DFT results

HSE06 hybrid DFT gives MoF3 (space group Pnma) a theoretical minimum direct energy gap of 4.01 eV and a density of 4.12 g/cc. In experiments on MoF3 (VF3 type, rhombohedral, R-3c), the density is 4.64 g/cm³ (powder, directly observed density, not X-ray).
HSE06 hybrid DFT predicts that IrSbTe (space group P213) has a theoretical minimum direct energy gap of 1.60 eV.
HSE06 hybrid DFT gives TlKF4 (space group P2/c) a theoretical minimum direct energy gap of 4.29 eV.
HSE06 hybrid DFT gives Nb3Ra2KO10 (space group Cmc21) a theoretical minimum direct energy gap of 4.88 eV, a theoretical E_gap with SO coupling of 4.14 eV, a density of 6.28 g/cc and an energy relative to competing phases of 18 meV per atom.
r2SCANh gives Hf4Lu2O11 (space group Cm) (treated as non-magnetic) a theoretical minimum direct energy gap of 6.00 eV and a density of 10.28 g/cc.
DFT (PBE) gives Cs4RbGdTe4 (space group I222) a theoretical minimum direct energy gap of 1.42 eV.
HSE06 hybrid DFT predicts that CdAg2O2 (space group P41212) has a theoretical minimum direct energy gap of 1.12 eV.
HSE06 hybrid DFT gives CdPbAg2S4 (space group Pc) a theoretical minimum direct energy gap of 0.60 eV.
HSE06 hybrid DFT gives Ag2CuNbSe4 (space group P-42m) a theoretical minimum direct energy gap of 2.53 eV.
r2SCAN meta-GGA predicts that LaCrSe3 (space group Pnma) has a theoretical minimum direct energy gap of 0.14 eV.
HSE06 hybrid DFT gives InCa2AgSe4 (space group Cmmm) a theoretical minimum direct energy gap of 0.88 eV.
HSE06 hybrid DFT gives YHBr2 (space group P63/mmc) a theoretical minimum direct energy gap of 4.64 eV.
HSE06 hybrid DFT gives perite (BiPbO2Cl) a theoretical minimum direct energy gap of 3.09 eV. Experimentally, it has an optical gap of 2.45 eV (at an unstated temperature, by diffuse reflectance, on a powder).
HSEsol gives MgBeTe2 (space group I-42d) a theoretical minimum direct energy gap of 2.71 eV, a density of 4.44 g/cc and an energy relative to competing phases of 37 meV per atom.
r2SCAN+U gives NaCrF4 (space group P21/c) a theoretical minimum direct energy gap of 3.59 eV.
HSE06 hybrid DFT predicts that Cu2CsCl3 (space group Cmcm) has a theoretical minimum direct energy gap of 3.44 eV. Experiment gives Cu2CsCl3 (Cmcm) an optical gap of 4.33 eV (film, 90 K, optical absorption).
HSEsol gives Lu3CsO4F2 (space group P-3m1) a theoretical minimum direct energy gap of 4.06 eV, a density of 8.37 g/cc and an energy relative to competing phases of 175 meV per atom.
HSE06+D3 gives TlCsO2 (space group I-42d) a theoretical minimum direct energy gap of 1.89 eV, a density of 7.31 g/cc and an energy relative to competing phases of -19 meV per atom.
HSE06 hybrid DFT predicts that Cs2Se (space group Fdd2) has a theoretical minimum direct energy gap of 3.05 eV.
r2SCAN+U predicts that ZnMo2O16P4 (space group P-421c) has a theoretical minimum direct energy gap of 2.97 eV.
HSE06+D3 predicts that HfCdBr6 (space group R3) has a theoretical minimum direct energy gap of 4.09 eV and a density of 5.33 g/cc.
r2SCAN meta-GGA predicts that SrGd2Al2O7 (space group I4/mmm) has a theoretical minimum direct energy gap of 4.32 eV.
r2SCAN meta-GGA predicts that CuTeCl6 (space group C2) has a theoretical minimum direct energy gap of 1.11 eV.
HSE06 hybrid DFT gives Na4SiS4 (space group P-43m) a theoretical minimum direct energy gap of 2.59 eV.